First-principles data

With DFT (r2SCAN), we obtain for Ag5 Si1 (space group P$\bar{6}$2m) a calculated density of 9.337 g/cm³, a mean nearest-neighbour distance of 2.836 angstrom, a cell length a of 4.996 angstrom, a c lattice constant of 4.668 angstrom and an average Ag-site bond length (12 nearest neighbors) of 2.879 angstrom.

Calculations on Hf1 Rh9 V2 (space group P$\bar{3}$m1) with MACE-MPA-0 (machine-learned potential) yield a volume of 14.4 Å³/atom.

Calculations on HfTiBS (space group R3m) with HISS yield a computed band gap of 0.00 eV.

Calculations on Ca2 Sn1 Te3 (space group P$\bar{3}$m1) with WC yield an effective mass of electrons of 0.20 mₑ.

With DFT (PBEsol), we obtain for Ir1 Ni1 Si1 (space group P4$_{2}$/mmc) (remark: without LO-TO splitting) a highest phonon wavenumber at q = 0 (without LO–TO splitting) of 451 cm^-1.

With rev-vdW-DF2, we obtain for Sn2S3Te (space group P-3m1) (+1% biaxial strain in the (0001) plane) a volume of 26.1 Å³/atom.

Calculations on ordered CsK$_{0.5}$Rb$_{0.5}$AuP (space group Pm) (at a pressure of 2 GPa) with DFT (PBEsol) (remark: without LO-TO splitting) yield a highest phonon wavenumber at q = 0 (without LO–TO splitting) of 326 cm^-1.

Calculations on Al1 F1 K2 O2 (space group P$\bar{3}$m1) (in the unit cell of K$_{2}$RhO$_{2}$F) with DFT (r2SCAN) (remark: without LO-TO splitting) yield a highest phonon wavenumber at q = 0 (without LO–TO splitting) of 600 cm^-1.

With hybrid DFT (HSE06), we obtain for TaV3Ga4 (space group Cm) an average DOS within approximately ±0.4 eV of the Fermi level of 0.352 states/eV per atom.

With PBEsol+D3(BJ), we obtain for CsNaMg2AsP (space group Imm2) a heat of formation of -0.63 eV per atom.

Calculations on Cu1 Ir2 Pt1 (space group Fm$\bar{3}$m) with DFT (PBEsol) yield a lowest optical-branch frequency at the BZ center (negative for an imaginary mode) of 70.05 cm^-1.

Calculations on ordered Cs$_{1.5}$Rb$_{0.5}$S (space group P$\bar{4}$m2) (at a pressure of 0.5 GPa) with DFT (LDA) yield a lowest optical-branch frequency at the BZ center (negative for an imaginary mode) of 46.81 cm^-1, an average high-frequency dielectric constant of 3.816, a static refractive index n(0) averaged over directions of 1.954 and a refractive index difference n$_{e}$ − n$_{o}$ of -0.001.

With DFT (LDA), we obtain for Al2Se2S (space group Cm) (remark: doubtful) a harmonic mean of the directional hole effective masses of 0.801 mₑ.

With hybrid DFT (HSE06), we obtain for Bi1 O2 Y2 (space group I4/mmm) (-1.2% biaxial strain parallel to (100)) a volume of 19.8 Å³/atom.

With hybrid DFT (HSE06), we obtain for Cd1 Sn1 Te4 Zn2 (space group I$\bar{4}$) (ε = +1.5% along [001], all other strain components zero) a computed direct gap E$_{g}$,dir of 1.861 eV, a strain energy E$_{s}$ of 1.064 meV atom⁻¹ and a uniaxial normal stress (compression negative) of 0.658 GPa.

Calculations on Ag1 Al2 Cu1 Se4 (space group I$\bar{4}$) with DFT (LDA) yield an effective mass of electrons of 0.11 mₑ.

With HSE06+D3(BJ), we obtain for Cl3 Cu1 (space group C2/m) (remark: not the ground state) a volume of 21.5 Å³/atom.

Calculations on P1 Sn1 Sr4 (space group P4/mmm) with MS2 yield a heat of formation of -0.74 eV per atom.

Calculations on Ga1 In3 N7 Sc3 (space group R3m) (+1% biaxial strain parallel to (0001)) with hybrid DFT (HSE06) yield a computed band gap of 1.75 eV.

With HISS, we obtain for Si2CN4 (space group Aea2) a lowest optical-branch frequency at the BZ center (negative for an imaginary mode) of 108.6 cm^-1.

Calculations on Al2 Mg1 S2 Se2 (space group P2) with r2SCAN+D3(BJ)-ATM yield a static dielectric constant κ of 7.2.

With PET-OMat-S (machine-learned potential), we obtain for Al1 Co2 Ge2 (space group P$\bar{3}$m1) (+1% biaxial strain parallel to (0001)) a lowest optical-branch frequency at the BZ center (negative for an imaginary mode) of 135.7 cm^-1.

With r2SCAN+D3(BJ)-ATM, we obtain for Mg2CdZnSeS3 (space group Pm) (remark: doubtful: it includes the strain energy of another functional's geometry) a ΔE$_{mix}$ vs. Amm2 Mg$_{2}$CdZnSe$_{4}$ and Amm2 Mg$_{2}$CdZnS$_{4}$ of 7.118 meV atom⁻¹.

With DFT (r2SCAN), we obtain for ordered Sc$_{0.25}$In$_{0.25}$Al$_{0.5}$N (space group R$\bar{3}$m) (-1.2% biaxial strain parallel to (0001)) an out-of-plane strain ε$_{⊥}$ for the (0001) orientation of 0.420 %.

When unstrained SiC (3C, F-43m) is measured, the smallest direct gap is 6.0 eV (298 K). With LC-ωPBE, we obtain for SiC (space group Imm2) (-1.6% biaxial strain in the (100) plane) a computed direct gap E$_{g}$,dir of 7.752 eV.

With DFT (r2SCAN), we obtain for Ni7 Zn1 (space group Fm$\bar{3}$m) a lowest optical-branch frequency at the BZ center (negative for an imaginary mode) of 137.3 cm^-1.

With r2SCAN-L, we obtain for Co1 Fe1 Si1 V1 (space group F$\bar{4}$3m) a heat of formation of -0.44 eV per atom.

With mBEEF, we obtain for S2 Se2 Ti1 W1 (space group P3m1) an average DOS within approximately ±0.2 eV of the Fermi level of 0.254 states/eV per atom.

Calculations on Cs2KRhCl6 (space group Fm-3m) with PBEsol+DMFT yield a largest screened d-shell local moment in the paramagnetic phase of 0.000 μ_B and a largest unscreened (instantaneous) d-shell local moment of 1.079 μ_B.

When unstrained Ge1 N2 Zn1 (Pna21) is measured, the band gap is 3.2 eV (powder, diffuse reflectance at room temperature). With DSH, we obtain for Ge1 N2 Zn1 (space group R$\bar{3}$m) (in the unit cell of ZnSiN$_{2}$) a computed direct gap E$_{g}$,dir of 3.387 eV.

With DFT (r2SCAN), we obtain for InGaB3Sb5 (space group Cm) a calculated density of 5.980 g/cm³, a mean nearest-neighbour distance of 2.388 angstrom, a cell length a of 20.80 angstrom, a lattice parameter b of 3.964 angstrom, a c lattice constant of 5.790 angstrom and a lattice angle β of the conventional cell of 106.2 degrees.

Calculations on AcCuTeO6 (space group P312) with DFT (r2SCAN) (remark: without LO-TO splitting) yield a highest phonon wavenumber at q = 0 (without LO–TO splitting) of 709 cm^-1.